DFT results

HgPbSSe in R3m by DFT (PBE) (remark: doubtful) => average nearest-neighbor distance ⟨dNN⟩ 2.872 Å
hexagonal Ni₂P, -2.4% uniaxial strain along [0001] by MACE-MPA-0 (machine-learned potential) => volume per atom 11.0 Å³ per atom [observed: unstrained Ni2P (P-62m): volume = 11.17 Å³/atom (diffraction)]
SiGe in P6̄m2, no. 187, +2% uniaxial strain along [11-20], other dimensions held by GFN1-xTB (tight binding) (remark: without LO-TO splitting) => top zone-centre optical mode 368 cm⁻¹ [observed: Si0.5Ge0.5 (diamond-type random alloy, Fd-3m): highest zone-centre phonon = 490 cm⁻¹ (film, 300 K, Raman scattering)]
Mg₂Hg₃STe₄ in Cm, no. 8 by PET-MAD-S 1.6 (machine-learned potential) => lowest zone-center optical phonon frequency (negative if imaginary) 20.78 cm⁻¹
InGaSSe, 2D form by DFT (r2SCAN) => calculated lowest direct band-gap energy E_dir 1.790 eV
MoCrAlC in P63mc by DFT (PBE) => electronic DOS in a window of about ±0.2 eV centered on the Fermi energy 0.668 states/eV per atom
H₃Cu₂O₃I in R3̄m, no. 166 by DFT (r2SCAN) => volume per atom 11.9 Å³ per atom
NaSbN₂ in R3̄m, no. 166 by PET-OMat-S (machine-learned potential) => volume per atom 12.9 Å³ per atom
layered perovskite Sr₂RuO₄, -4.5% biaxial strain in the (001) plane by DFT (PBEsol) => calculated E_gap 0.00 eV
In2TeSe, sheet by DFT (r2SCAN) => calculated E_gap 1.59 eV
Ru₂Pt in R32, no. 155 by DFT (PBEsol) => E_form 0.06 eV atom⁻¹
Tl2CdSnTe4 in I-42m, -0.75% uniaxial strain along [110] by DFT (LDA) (remark: doubtful: the gap is so narrow that the bands may be inverted) => average electron effective mass 0.16 mₑ
MgHfN2 in I-42d by DFT (PBE) => volume per atom 14.2 Å³ per atom
ilmenite CdSnO₃ in R3̄, no. 148, -0.5% biaxial strain in the (0001) plane by DFT (PBEsol) => lattice constant a 5.466 Å, c-axis lattice parameter 15.08 Å, ρ 7.129 g/cm3, average nearest-neighbor distance ⟨dNN⟩ 2.090 Å, shortest O nearest-neighbour distance 2.057 Å, longest center-to-vertex distance in the O coordination polyhedron 2.224 Å [observed: unstrained CdSnO3 (ilmenite, R-3): a = 5.453, c = 14.96 Å (298 K); unstrained CdSnO3 (perovskite type, Pnma): density = 7.615 g/cm³ (X-ray cell volume)]
Zr3Ge3Si6N16 in P1 by DFT (PBEsol) => calculated E_gap 2.79 eV
sphalerite-type CdTe, +1% uniaxial strain along [111], other dimensions held by DFT (PBEsol) => energy relative to the unstrained structure 0.521 meV atom⁻¹, applied uniaxial stress (σ > 0 for tension) 0.674 GPa
Cd₄MgS₃Te₂ in I4mm, no. 107 by DFT (LDA) => volume per atom 22.2 Å³ per atom
NbSnS₄ in C2/m, no. 12, +0.8% biaxial strain in the (100) plane by PBE+D3(BJ) => electronic DOS in a window of about ±0.2 eV centered on the Fermi energy 0.408 states/eV per atom, energy relative to the unstrained structure 1.035 meV atom⁻¹, ⟨σ∥⟩ (tension positive) 1.050 GPa
MgSnN₂ in P3m1, no. 156, -3% biaxial strain in the (0001) plane by WC (remark: without LO-TO splitting) => top zone-centre optical mode 673 cm⁻¹
YScAl₂N₄ in Pmm2, no. 25, -4.5% uniaxial strain along [100] by DFT (PBEsol) => calculated E_gap 0.59 eV
ScInN2 in R-3m, +3% uniaxial strain along [0001] by DFT (PBE) => static dielectric constant ε0 57.6
Ni₇Au in Fm3̄m, no. 225, on the lattice of CuNi7 by MACE-MPA-0 (machine-learned potential) => Voigt–Reuss–Hill shear modulus 109.0 GPa, Hill Young's modulus EH 290.4 GPa, elastic constant C11 371.1 GPa, elastic constant C12 246.1 GPa, elastic constant C44 158.2 GPa, Poisson's ratio (Hill) 0.332
ZnGa₆SiN₈ in Pm, no. 6, at 9 GPa by PBE0@PBE => calculated lowest direct band-gap energy E_dir 4.159 eV
TiMoS₃Se in P3m1, no. 156, on the lattice of WMoS3Se by PBE+D3(BJ) => average nearest-neighbor distance ⟨dNN⟩ 2.415 Å, mean bond length between the Ti site and its 6 nearest neighbours 2.454 Å
MnFeTiO5 in Cm by PET-OMat-S (machine-learned potential) => Voigt–Reuss–Hill shear modulus 61.32 GPa, Hill Young's modulus EH 161.7 GPa, Poisson's ratio (Hill) 0.319, longitudinal wave velocity of the polycrystalline aggregate 7.439 km/s, transverse sound velocity vt of the polycrystalline aggregate 3.837 km/s, Debye temperature derived from elastic moduli 560.4 K
GaBP₂ in P4̄m2, no. 115, at 20 GPa by PET-OMat-S (machine-learned potential) => volume per atom 13.8 Å³ per atom
Al₇N₂P₃As₂ in Cm, no. 8 by DFT (LDA) => directional harmonic mean hole mass ⟨1/mh*⟩⁻¹ 0.473 mₑ
NbWCN in Pmma, no. 51 by DFT (r2SCAN) => lattice constant a 5.548 Å, b lattice parameter 2.961 Å, c-axis lattice parameter 5.126 Å, ρ 11.94 g/cm3, average nearest-neighbor distance ⟨dNN⟩ 2.163 Å
Co₂Cu in P4/mmm, no. 123 by DFT (PBEsol) => electronic DOS in a window of about ±0.2 eV centered on the Fermi energy 1.368 states/eV per atom, average band velocity magnitude at EF 2.582 10⁵ m/s, spin polarization ratio near the Fermi energy -80.90 %, max. atomic spin moment ms 1.726 μB
PtPdSi₂ in P2₁/m, no. 11, -1.5% uniaxial strain along [100] by DFT (PBEsol) => longest center-to-vertex distance in the Pt coordination polyhedron 2.919 Å, mean transverse strain ε_trans 0.486 %
AlSe in C2/m by DFT (LDA) => calculated E_gap 1.11 eV
wurtzite HgS by DFT (PBE) (remark: doubtful) => volume per atom 27.1 Å³ per atom [observed: HgS (F-43m): volume = 25.05 Å³/atom (diffraction)]